{"formula": "YMnVSi2", "sg": "I-4m2, tetragonal", "xc": "DFT-PBEsol", "remark": "doubtful", "bulk modulus K [GPa]": 132}
{"formula": "Sc6CuTeSe", "sg": "P-6, hexagonal", "xc": "DFT-PBEsol", "bulk modulus K [GPa]": 81}
{"formula": "Na2LaYTe4", "sg": "P2/m", "xc": "DFT-PBEsol", "bulk modulus K [GPa]": 30}
{"formula": "Ag4Sn", "sg": "I4/m, tetragonal", "xc": "DFT-r2SCAN", "bulk modulus K [GPa]": 92}
{"formula": "GaF3", "sg": "R-3m, rhombohedral", "xc": "PET-MAD-S 1.6 (machine-learned potential)", "bulk modulus K [GPa]": 128, "experiment": "GaF3 (R-3c): bulk modulus 28 GPa (powder, angle-dispersive X-ray diffraction up to 10 GPa)"}
{"formula": "W2Ga2Al7", "sg": "C2/m", "xc": "DFT-PBEsol", "bulk modulus K [GPa]": 120}
{"formula": "CsCuF3", "sg": "P4/mbm, tetragonal", "xc": "SevenNet-0 (machine-learned potential)", "bulk modulus K [GPa]": 24}
{"formula": "Re8CrFeSi6", "sg": "I-42m", "xc": "MACE-MPA-0 (machine-learned potential)", "bulk modulus K [GPa]": 322}
{"formula": "Ni8InSn2", "sg": "Immm", "xc": "DFT-PBEsol", "bulk modulus K [GPa]": 167}
{"formula": "TaRh", "sg": "Pmma, orthorhombic", "xc": "SevenNet-0 (machine-learned potential)", "bulk modulus K [GPa]": 206}
{"formula": "InAl2NP2", "sg": "Imm2, orthorhombic", "xc": "DFT-r2SCAN", "bulk modulus K [GPa]": 103}
{"formula": "Cd4HgSeTe4", "sg": "P1, triclinic", "xc": "Stillinger-Weber (force field)", "bulk modulus K [GPa]": 44}
{"formula": "Mn2FeCo", "sg": "I-4m2", "xc": "DFT-PBEsol", "remark": "doubtful", "bulk modulus K [GPa]": 219}
{"formula": "Y3Sc3P2As3Sb", "sg": "Cm, monoclinic", "xc": "DFT-r2SCAN", "bulk modulus K [GPa]": 83}
{"formula": "SnGe3Se3Te", "sg": "R3m", "xc": "DFT-PBEsol", "bulk modulus K [GPa]": 46}
{"formula": "Ca3LaAl8", "sg": "R3m, rhombohedral", "xc": "MACE-MPA-0 (machine-learned potential)", "bulk modulus K [GPa]": 60}
{"formula": "Fe5Co3Pd2", "sg": "C2/m, monoclinic", "xc": "MACE-MPA-0 (machine-learned potential)", "bulk modulus K [GPa]": 169}
{"formula": "Ta2Pt", "sg": "I4/mcm, tetragonal", "xc": "EAM (force field)", "bulk modulus K [GPa]": 195}
{"formula": "Mg2Cd2S3Te", "sg": "P3m1, trigonal", "xc": "DFT-PBEsol", "bulk modulus K [GPa]": 51}
{"formula": "InAlGa4PAs5", "sg": "Cm", "xc": "GFN1-xTB (tight binding)", "bulk modulus K [GPa]": 62}
{"formula": "Ti6CrGa5", "sg": "Immm", "xc": "SevenNet-0 (machine-learned potential)", "bulk modulus K [GPa]": 119}
{"formula": "Ca6Pt5Ag", "sg": "Cmmm, orthorhombic", "xc": "PET-OMat-S (machine-learned potential)", "bulk modulus K [GPa]": 64}
{"formula": "Y3Si4", "sg": "Cmcm, orthorhombic", "xc": "PET-MAD-S 1.6 (machine-learned potential)", "bulk modulus K [GPa]": 70}
{"formula": "SrCaGa2", "sg": "Amm2, orthorhombic", "xc": "PET-OMat-S (machine-learned potential)", "bulk modulus K [GPa]": 30}
{"formula": "Y2SiGeO7", "sg": "P43", "xc": "DFT-PBEsol", "bulk modulus K [GPa]": 147}
{"formula": "Eu2Se3S", "sg": "Imm2", "xc": "PET-OMat-S (machine-learned potential)", "bulk modulus K [GPa]": 32}
{"formula": "Li3WO3F3", "sg": "R3", "xc": "DFT-PBEsol", "bulk modulus K [GPa]": 65}
{"formula": "CsRbK2Na4Se4", "sg": "I4mm", "xc": "PET-OMat-S (machine-learned potential)", "bulk modulus K [GPa]": 19}
{"formula": "CaMg2Rh", "sg": "Pnma, orthorhombic", "xc": "PET-MAD-S 1.6 (machine-learned potential)", "bulk modulus K [GPa]": 54}
{"formula": "Sc6AlN7", "sg": "I4/mmm, tetragonal", "xc": "DFT-PBEsol", "bulk modulus K [GPa]": 215}
{"formula": "BeAg2Cl4", "sg": "I-42m, tetragonal", "xc": "DFT-r2SCAN", "bulk modulus K [GPa]": 19}
{"formula": "Hf3Zr3FeBi2", "sg": "P-62m, hexagonal", "xc": "DFT-HSE06", "bulk modulus K [GPa]": 119}